Nb4FeC3 in P6_3/mmc by GGA-PBE → magnetic moment 0.23 Bohr magnetons per atom
VPt2Si3 in Pmc21 by GGA-PBE → magnetic moment 0.00 Bohr magnetons per atom
RuCoPtNi in Pmmm by WC (remark: not the ground state) → magnetic moment 0.61 Bohr magnetons per atom
CoMoSi4 in Cmmm by GGA-PBE → magnetic moment 0.16 Bohr magnetons per atom
Fe2Co3Au3 in Pmmm by PW91 → magnetic moment 1.40 Bohr magnetons per atom
KNaCoF4 in Fmm2 by PBE+U → magnetic moment 0.00 Bohr magnetons per atom
CoAg2Al in P3m1, at 10 GPa by LDA (remark: doubtful) → magnetic moment 0.23 Bohr magnetons per atom
Fe3Ni3AlSb in Amm2, +1.5% biaxial strain in the (001) plane by r²SCAN → magnetic moment 1.05 Bohr magnetons per atom
spinel cobalt orthogermanate by r²SCAN → magnetic moment 0.86 Bohr magnetons per atom
BaVSe3 in P63/mmc, spins alternating (0001) planes by GGA-PBEsol → magnetic moment 0.00 Bohr magnetons per atom
Co (cobalt) in Fd-3m by PW91 → magnetic moment 1.72 Bohr magnetons per atom; vs observed: Co (phase not stated): saturation moment per atom = 1.72 μB (at absolute zero)
CrFeB in Fmmm by GGA-PBE → magnetic moment 0.00 Bohr magnetons per atom
La2FeAlO6 in P4/mmm by r²SCAN → magnetic moment 0.47 Bohr magnetons per atom
Sr2RuNbO6 in I4/m, -3% uniaxial strain along [110] by GGA-PBEsol → magnetic moment 0.10 Bohr magnetons per atom
Mn2PtNi5 in P4/mmm by LAK → magnetic moment 1.39 Bohr magnetons per atom
NaNbV2O8 in Pmmn by r²SCAN → magnetic moment 0.00 Bohr magnetons per atom
Na6Fe5Ag2O10 in P1 by PBE+U → magnetic moment 0.09 Bohr magnetons per atom
CoNiTi2O6 in R3, +2.4% uniaxial strain along [0001] by GGA-PBEsol (remark: not the ground state) → magnetic moment 0.50 Bohr magnetons per atom
FeSb (iron monoantimonide) in Cmcm, -2.4% biaxial strain in the (001) plane, other dimensions held by GGA-PBEsol → magnetic moment 0.00 Bohr magnetons per atom
rutile vanadium dioxide in P4_2/mnm by r²SCAN → magnetic moment 0.33 Bohr magnetons per atom
SrMnBi2 in I-4m2, +2.25% uniaxial strain along [110] by PW91 → magnetic moment 0.00 Bohr magnetons per atom
KCoSbO4 in R-3 by r²SCAN → magnetic moment 0.43 Bohr magnetons per atom
MnZnAl4Te8 in C2, +1% biaxial strain in the (001) plane by PW91 → magnetic moment 0.36 Bohr magnetons per atom
VCl3 (vanadium(III) chloride) in R-3, +1.5% biaxial strain in the (0001) plane, other dimensions held by LDA (remark: not the ground state) → magnetic moment 0.00 Bohr magnetons per atom
Gd2ScAlO6 in P4/mmm by GGA-PBE → magnetic moment 1.40 Bohr magnetons per atom
MnI2 (manganese(II) iodide) in C2/m, +2.4% uniaxial strain along [010] by rev-vdW-DF2 → magnetic moment 0.00 Bohr magnetons per atom
Rb3GdO3 in I-43m by PBE+U → magnetic moment 1.00 Bohr magnetons per atom
CaFeOS in Cmc2_1, at 4 GPa by GGA-PBE → magnetic moment 0.00 Bohr magnetons per atom
cubic perovskite barium ruthenate, +2% uniaxial strain along [111], other dimensions held by GGA-PBEsol (remark: doubtful) → magnetic moment 0.26 Bohr magnetons per atom; vs observed: unstrained BaRuO3 (3C cubic perovskite, Pm-3m): saturation moment per atom = 0.16 μB
YFe2 in P6_3/mmc, +1.5% biaxial strain in the (0001) plane by GGA-PBE → magnetic moment 1.02 Bohr magnetons per atom; vs observed: unstrained YFe2 (Fd-3m): saturation moment per atom = 0.967 μB (0 K)
YVAs2 in P4/mmm, -1.5% biaxial strain in the (001) plane by LDA → magnetic moment 0.00 Bohr magnetons per atom
MoCoSi in P-62m, on the lattice of MoCoGe by LDA → magnetic moment 0.00 Bohr magnetons per atom